Calculated properties

At the PBE level, a (11-20)-oriented surface of rhombohedral GeSe (film thickness 3.9 Å) (remark: doubtful: it includes the strain energy of another functional's geometry) shows a specific surface energy of 0.24 J m-2. According to PBE+D3(BJ), a (11-20)-oriented surface of Al2AsBi [R3m] (film thickness 6.4 Å) has a work function of 4.71 eV. At the PBE+D3 level, a (10-10)-oriented surface of indium nitride InN (film thickness 12.3 Å) shows a computed bandgap of 0.33 eV. As measured, bulk InN (P63mc) has a band gap of 0.69 eV. At the HSE06 level, a (100)-oriented surface of strontium hafnium tin oxide Sr2HfSnO6 [I4/m] (film thickness 11.5 Å) shows an E_vac − E_CBM of 2.86 eV. According to mBJ, Na2BiSbO6 [R3] has a conduction-band effective mass of 0.78 mₑ. According to r2SCAN, Zr substituting for Nb in Ti5NbN6 [P-3m1] (1 in 4) has a substitution energy of -1.32 eV. At the PBEsol level, a slab cut parallel to the (001) plane of intermetallic Ni2Cu3 (~13 Å thick ({110} of the parent cubic lattice), outermost Ni replaced by Ir) shows a computed bandgap of 0.00 eV. At the r2SCAN level, a F_O center in titanium oxide TiO2 [P3121] (1 out of 18) (remark: doubtful: it includes the strain energy of another functional's geometry) shows a substitution energy of 0.74 eV. At the Stillinger-Weber (force field) level, zinc-blende HgSe [F-43m] shows a speed of sound (longitudinal, polycrystalline) of 3.050 km s⁻¹, a v_t (polycrystal) of 1.510 km s⁻¹ and a Θ_D (elastic) of 165.9 K. Experimentally, it has a Debye temperature of 151 K (zincblende, from elastic constants, low-temperature limit). At the SevenNet-0+D3(BJ) (machine-learned potential) level, the indium gallium arsenide InGa2As3 [Cm] shows a G_Hill of 21.79 GPa and an E_VRH of 58.14 GPa. According to HSE06@PBE, a (11-20)-oriented surface of Cd2SSe [P3m1] (film thickness 4.2 Å) has an IP of 6.62 eV. According to r2SCAN+D3(BJ)-ATM, a S_Cl center in Ac2O2BrCl [P4mm] (1 out of 4) (remark: doubtful: it includes the strain energy of another functional's geometry) has a substitution energy of 3.05 eV. At the PBEsol level, a (110)-oriented surface of intermetallic CoAuAgGa [P4mm] (film thickness 4.1 Å) shows a DOS within ~0.2 eV of E_F of 0.993 states/eV per atom. According to LDA, the (11-20) surface of SnGeSTe [R3m] (4.1 Å film) (remark: doubtful: it includes the strain energy of another functional's geometry) has a specific surface energy of 0.32 J m-2. According to PBE, triclinic Mn4Al11 has a maximum atom-resolved spin moment of 0.777 μ_B. At the PBE level, the sodium lithium vanadium oxide NaLiV2O6 [C2/c] shows a volume per atom of 14.3 Å^3/atom. As measured, it has a volume of 13.27 Å³/atom (diffraction). At the r2SCAN level, a (010)-oriented surface of IrPtGeSi [Pmn21] (film thickness 11.0 Å) shows a DOS within ~0.2 eV of E_F of 0.528 states/eV per atom. According to PET-OMat-S (machine-learned potential), Al substituting for Si in 3C-SiC [F-43m] (1 in 27) has a substitution energy of 1.36 eV. At the PBE+D4 level, GaAl3InSb5 [Cm] shows a formation energy per atom of -0.09 eV per atom. According to LAK, a 2D slab of Sb2SeTe2 [R3m] (N = 2 layers) has a computed E_g (direct) of 0.509 eV. Experiment gives bulk Sb2SeTe2 (alloy, R-3m) a band gap of 0.24 eV (300 K, infrared transmission). According to PBEsol, a neutral Si_i center in ZnSiN2 [P3m1] (biaxially strained by -0.75% in the (0001) plane (ordered-cell indices), supercell of 36 atoms, chemical potentials of the pure elements) (remark: doubtful) has a formation energy of 3.60 eV. At the r2SCAN level, the nickel copper antimonide NiCuSb2 [P-3m1] shows a DOS within ~0.4 eV of E_F of 0.365 states/eV per atom. At the PBEsol level, the aluminum indium gallium arsenide Al5In2GaAs8 [I-4m2] shows a formation energy per atom of -0.35 eV per atom. According to SCAN, Al3BN4 [P-6m2] (remark: doubtful: it includes the strain energy of another functional's geometry) has an enthalpy of mixing ΔH_mix from the P-6m2 end members BN and AlN of 452.9 meV per atom.